Simulation summary

Q: What does DD-RSH-CAM with spin-orbit coupling give for zinc-blende CdTe in F-43m?
A: The theoretical VBM–CBM gap is 1.67 eV.
When CdTe (F-43m) is measured, the band gap is 1.45 eV (bulk).

Task: estimate the r²SCAN result for SrNb2O5 in Pmmm.
Answer: theoretical VBM–CBM gap 0.00 eV

Task: estimate the HSE result for Ba2Zn2Be2Mn2As2Te5 in I-4m2.
Answer: theoretical VBM–CBM gap 1.29 eV

Task: estimate the r²SCAN result for Sc3GeSe2 in Immm.
Answer: theoretical VBM–CBM gap 0.00 eV

Q: What does r²SCAN give for Ti6MnC6N in R-3?
A: The theoretical VBM–CBM gap is 0.00 eV.

Q: What does r2SCAN+rVV10 give for B1 RbF?
A: The theoretical VBM–CBM gap is 6.35 eV.
When it is measured, the band gap is 10.3 eV (rock salt, mostly low-temperature values).

Task: estimate the r2SCAN+U result for Ca4TiO5 in R-3.
Answer: theoretical VBM–CBM gap 1.20 eV

Q: What does HSE give for AlPO4 in R3c?
A: The theoretical VBM–CBM gap is 7.61 eV.
When AlPO4 (phase not stated) is measured, the optical gap is 8.1 eV.

Q: What does r²SCAN give for Al5RuO9 in P321?
A: The theoretical VBM–CBM gap is 1.01 eV.

Task: estimate the r²SCAN result for Ba8Ta9O27 in P4/mmm.
Answer: theoretical VBM–CBM gap 0.00 eV

Q: What does r²SCAN give for ZnScMoS4 in Imma?
A: The theoretical VBM–CBM gap is 0.95 eV.

Task: estimate the r²SCAN result for ZrTi2Nb in P6/mmm.
Answer: theoretical VBM–CBM gap 0.00 eV

Task: estimate the r²SCAN result for PdAl2O4 in P21/c.
Answer: theoretical VBM–CBM gap 0.00 eV

Q: What does r²SCAN give for LiGdHfO4 in Pnma?
A: The theoretical VBM–CBM gap is 4.76 eV.

Q: What does r²SCAN give for TiNb5C4 in C2/m?
A: The theoretical VBM–CBM gap is 0.00 eV.

Task: estimate the r²SCAN result for WNi3Cu2 in Cm.
Answer: theoretical VBM–CBM gap 0.00 eV

Q: What does r2SCAN+rVV10 give for Cs8HgTl4In6 in R-3 (no spin)?
A: The theoretical VBM–CBM gap is 0.28 eV.

Task: estimate the r²SCAN result for Sr2YSnN3 in P63mc.
Answer: theoretical VBM–CBM gap 0.20 eV

Q: What does r2SCAN+U give for CuCoScF7 in P1?
A: The theoretical VBM–CBM gap is 1.29 eV.

Task: estimate the HSE result for ThZr2Se3S3 in P31m.
Answer: theoretical VBM–CBM gap 1.99 eV

Task: estimate the r²SCAN result for Fe4Al2GeSi in P1.
Answer: theoretical VBM–CBM gap 0.00 eV

Task: estimate the r²SCAN result for Zn3O2 in I-4m2.
Answer: theoretical VBM–CBM gap 0.00 eV

Q: What does HSEsol give for Ag3VO4 in Pna21?
A: The theoretical VBM–CBM gap is 1.90 eV.

Q: What does r2SCAN+U+rVV10 give for La2NiHfO6 in P21/c?
A: The theoretical VBM–CBM gap is 4.32 eV.

Q: What does HSE give for Ca2SnTcO6 in P21/c?
A: The theoretical VBM–CBM gap is 2.73 eV.

Task: estimate the r²SCAN result for GaBN2 in I-42d.
Answer: theoretical VBM–CBM gap 3.51 eV

Q: What does HSE06 with spin-orbit coupling give for Ag2ZnSiS4 in Pmn21?
A: The theoretical VBM–CBM gap is 2.54 eV.
Experiment gives Ag2ZnSiS4 (Pc) an optical gap of 3.28 eV (at an unstated temperature, by diffuse reflectance spectroscopy).

Task: estimate the r2SCAN+rVV10 result for Al2GeS in I-42d.
Answer: theoretical VBM–CBM gap 1.43 eV

Q: What does HSE give for Fe2W2O9 in R-3c?
A: The theoretical VBM–CBM gap is 2.93 eV.

Q: What does r2SCAN+rVV10 give for Ca38Mn7Bi15N15 in P4/mmm (remark: without spin-orbit coupling)?
A: The theoretical VBM–CBM gap is 0.25 eV.

Task: estimate the r²SCAN result for ErMo3 in Fm-3m (remark: 4f levels left out).
Answer: theoretical VBM–CBM gap 0.00 eV

Task: estimate the r²SCAN result for CaScCCl in P63mc.
Answer: theoretical VBM–CBM gap 1.71 eV